First-principles data

| formula | space group | system | method | remark | result | measured |
|---|---|---|---|---|---|---|
| Ru3Cu | Pmm2 | - | DFT (PBEsol) | - | average volume per atom 13 A^3/atom | - |
| Na$_2$SnWO$_6$ | R$\bar{3}$ | - | DFT (PBEsol) | - | theoretical minimum direct band gap 3.053 eV | - |
| MgZnCl4 | C2/m | +1.6% biaxial strain in the (100) plane, other dimensions held | PBE+D3(BJ) | - | lowest zone-center optical phonon frequency (negative if imaginary) 87.22 1/cm | - |
| SrZrO3 | Pm-3m | at 5 GPa | BLYP | - | B$_0$ 167 GPa | SrZrO3 (Pnma) at ambient pressure: bulk modulus 157 GPa (powder, quoted from McKnight et al. and Knight and Bull) |
| TiVO$_4$ | P$\bar{4}$2$_1$m | (001)-plane biaxial strain: +1.5%, cell clamped out of plane | DFT (PBEsol) | - | ⟨d$_{NN}$⟩ 1.898 Å; d$_{min}$(O–first shell) 1.874 Å; distance from O to its farthest first-shell neighbor 2.003 Å | - |
| TaWN$_2$ | Pmm2 | - | r2SCAN meta-GGA | - | average volume per atom 10 A^3/atom | - |
| TiNiAl$_2$ | I4/mmm | - | DFT-LDA | - | density of states within about 0.2 eV of the Fermi energy 1.099 states/eV per atom; mean carrier speed at the Fermi energy 2.102 10⁵ m/s; highest spin magnetic moment among all atomic sites 0.000 μ_B | - |
| ordered Ge$_{0.375}$Si$_{0.625}$ | Pmm2 | (001)-plane biaxial strain: +2% | PBE0 | doubtful: the step to a band edge, which was taken from another method's bands, may not hold here | theoretical minimum direct band gap 1.479 eV | - |
| GaInAsSb | R3m | under uniaxial strain of +4.5% in the [0001] direction, other dimensions fixed | PBEsol+D3(BJ) | - | strain energy 17.71 meV/atom; tension-positive uniaxial stress 4.672 GPa | - |
| Ruddlesden-Popper Sr2TiO4 | I4/mmm | -1.5% biaxial strain in the (100) plane | rigid-ion Morse (force field) | without LO-TO splitting | top zone-centre optical mode 726 1/cm | unstrained Sr2TiO4 (I4/mmm): highest zone-centre phonon 578 cm⁻¹ (powder, Raman) |
| SrSnZr$_2$O$_6$ | P4/mmm | - | DFT (PBEsol) | - | mass density 5.706 g/cc; ⟨d$_{NN}$⟩ 2.234 Å; lattice constant a 4.131 Å; c-axis length 8.268 Å; average of the 12 shortest interatomic distances from the Sr site 2.900 Å | - |
| ZrNbIr2 | Amm2 | - | DFT (PBEsol) | - | theoretical E$_g$ 0.0 eV | - |